Simulation summary

Compound & Symmetry & System & expt. & Theory & Result \\
\hline
Ca₂O₄Ti & I4/mmm & - & - & PBEsol & lowest optical phonon frequency at Γ (imaginary shown as negative) -38.27 cm-1 \\
AsRbTe₂ & R3m & - & - & PET-OMAD-S (machine-learned potential) & lowest optical phonon frequency at Γ (imaginary shown as negative) 49.08 cm-1 \\
S₄Se₂TiV₂ & P-3m1 & - & - & rVV10 & lowest optical phonon frequency at Γ (imaginary shown as negative) 25.65 cm-1 \\
GeSiSn₂ & P3m1 & - & - & LDA & lowest optical phonon frequency at Γ (imaginary shown as negative) 34.14 cm-1 \\
LaMg₂ & Fd-3m & - & - & r2SCAN & lowest optical phonon frequency at Γ (imaginary shown as negative) 66.36 cm-1 \\
CoIn₂Ni₂ & P3m1 & - & - & PBEsol & lowest optical phonon frequency at Γ (imaginary shown as negative) 113.7 cm-1 \\
β-N₄Si₃ & P6₃/m & at 6 GPa & N4Si3 (P63/m) at ambient pressure: thermal conductivity 20 W/(m K) (ceramic, 300 to 1260 K, hot-pressed, mean over range), thermal conductivity 69 W/(m K) (in the basal plane, 300 K); N4Si3 (β, P63/m) at ambient pressure: thermal conductivity 180 W/(m K) (along c, individual grain in sintered ceramic, thermoreflectance microscopy) & r2SCAN & lowest optical phonon frequency at Γ (imaginary shown as negative) 180.6 cm-1; average κL at 300 K 184.2 W/(m K); in-plane (⊥ c) lattice thermal conductivity at 300 K 122.5 W/(m K); lattice thermal conductivity κL along c at 300 K 307.8 W/(m K); directionally averaged lattice thermal conductivity at 300 K without isotope scattering 193.4 W/(m K) \\
AuZnZr₂ & P4/mmm & - & - & HSE06 & lowest optical phonon frequency at Γ (imaginary shown as negative) 82.36 cm-1 \\
cuprite (Cu₂O) & - & [110], [001] shear strain component = +1.5% & - & SOGGA & lowest optical phonon frequency at Γ (imaginary shown as negative) 63.57 cm-1 \\
CNTaZr & P6₃mc & - & - & PBEsol & lowest optical phonon frequency at Γ (imaginary shown as negative) 76.84 cm-1; ρab (phonon-limited, 300 K) 21.49 μΩ-cm; ρc (phonon-limited, 300 K) 62.44 μΩ-cm; λe-ph 0.460; electron mean free path λ (300 K) 7.464 nm \\
AuHf₄N₂Sn & P-6m2 & - & - & PET-OMat-S (machine-learned potential) & lowest optical phonon frequency at Γ (imaginary shown as negative) 46.08 cm-1 \\
PbHgSSe & P3m1 & - & - & r2SCAN & lowest optical phonon frequency at Γ (imaginary shown as negative) 31.38 cm-1; average κL at 300 K 0.879 W/(m K); in-plane (⊥ c) lattice thermal conductivity at 300 K 0.973 W/(m K); lattice thermal conductivity κL along c at 300 K 0.691 W/(m K); directionally averaged lattice thermal conductivity at 300 K without isotope scattering 0.881 W/(m K) \\
ZrWCoSi2 & I-4m2 & -1.5% biaxial strain in the (110) plane & - & PBEsol & lowest optical phonon frequency at Γ (imaginary shown as negative) 96.12 cm-1 \\
Al₂InN₄Y & I-4 & (001) plane strained biaxially by +3% & - & PBEsol & lowest optical phonon frequency at Γ (imaginary shown as negative) 169.0 cm-1 \\
Cd₃Hg₂S₄Te & Imm2 & - & - & LDA & lowest optical phonon frequency at Γ (imaginary shown as negative) 18.37 cm-1 \\
Au₃F₂S & Immm & [100] axis strained by +2.4%, remaining dimensions unchanged & - & rVV10 & lowest optical phonon frequency at Γ (imaginary shown as negative) -116.0 cm-1 \\
chalcopyrite CdP₂Sn & - & [110], [001] shear strain component = +4.5% & - & MACE-MPA-0 (machine-learned potential) & lowest optical phonon frequency at Γ (imaginary shown as negative) 51.65 cm-1 \\
Hf3S4Se2 & P3m1 & - & - & rVV10 & lowest optical phonon frequency at Γ (imaginary shown as negative) 18.79 cm-1 \\
CrF₆Zn & R-3 & - & - & MACE-MPA-0 (machine-learned potential) & lowest optical phonon frequency at Γ (imaginary shown as negative) 94.42 cm-1 \\
PbSi3CGe3 & Amm2 & - & - & PBEsol & lowest optical phonon frequency at Γ (imaginary shown as negative) 34.55 cm-1 \\
BaCaZn & I4mm & - & - & PBEsol & lowest optical phonon frequency at Γ (imaginary shown as negative) 78.69 cm-1; ρab (phonon-limited, 300 K) 42.81 μΩ-cm; ρc (phonon-limited, 300 K) 42.92 μΩ-cm; λe-ph 0.471; electron mean free path λ (300 K) 4.489 nm \\
Au₂In₃Sn & P-4m2 & - & - & PBEsol & lowest optical phonon frequency at Γ (imaginary shown as negative) 52.14 cm-1; ρab (phonon-limited, 300 K) 12.05 μΩ-cm; ρc (phonon-limited, 300 K) 13.06 μΩ-cm; λe-ph 0.417; electron mean free path λ (300 K) 11.87 nm \\
K₂MgNa₂P₄Zn₃ & Fmm2 & - & - & r2SCAN & lowest optical phonon frequency at Γ (imaginary shown as negative) 95.13 cm-1 \\
K2TeBr3Cl3 & Cm & - & - & MACE-MPA-0 (machine-learned potential) & lowest optical phonon frequency at Γ (imaginary shown as negative) -31.09 cm-1 \\
Cs2KAuF6 & Fm-3m & - & - & MACE-MPA-0 (machine-learned potential) & lowest optical phonon frequency at Γ (imaginary shown as negative) -107.9 cm-1 \\
OSe₂VY & C2/m & at 5 GPa & - & MACE-MPA-0 (machine-learned potential) & lowest optical phonon frequency at Γ (imaginary shown as negative) 72.78 cm-1 \\
MoN₂ & P-6m2 & at 10 GPa & - & PBEsol & lowest optical phonon frequency at Γ (imaginary shown as negative) 595.8 cm-1; average κL at 300 K 195.7 W/(m K); in-plane (⊥ c) lattice thermal conductivity at 300 K 179.4 W/(m K); lattice thermal conductivity κL along c at 300 K 228.2 W/(m K); directionally averaged lattice thermal conductivity at 300 K without isotope scattering 281.0 W/(m K) \\
VMo & Imma & - & - & MACE-MPA-0 (machine-learned potential) & lowest optical phonon frequency at Γ (imaginary shown as negative) 185.7 cm-1 \\
BAl3P3As & P3m1 & - & - & PBEsol & lowest optical phonon frequency at Γ (imaginary shown as negative) 65.98 cm-1 \\
Ga₃In₂P₄Sb & R3m & - & - & PET-MAD-S 1.6 (machine-learned potential) & lowest optical phonon frequency at Γ (imaginary shown as negative) 39.13 cm-1 \\
C₂Ge₂Sn & Imm2 & - & - & PBEsol & lowest optical phonon frequency at Γ (imaginary shown as negative) -669.7 cm-1 \\
ζ′-Au₅Sn & - & under uniaxial strain of +1.5% in the [0001] direction & - & r2SCAN & lowest optical phonon frequency at Γ (imaginary shown as negative) 30.49 cm-1 \\